First-principles data

crystal	space group	case	functional	result	measured
GaLiSe2	I-42d, no. 122	-	PBEsol	mean atomic volume 23.3 Å³/atom	GaLiSe2 (Pna21): volume = 22.98 Å³/atom (diffraction)
AgCu3Sr4	Pmm2, no. 25	-	MACE-MPA-0 (machine-learned potential)	E_f -0.14 eV atom⁻¹	-
AuCs3K2Sb2	R-3m, no. 166	-	r2SCAN	electron effective mass 0.23 mₑ	-
MgO5V2	Cmcm, no. 63	uniaxially strained by -2.4% along [001]	PET-OMat-S (machine-learned potential)	E_strain 2.431 meV per atom; uniaxial stress (tension positive) -2.457 GPa	-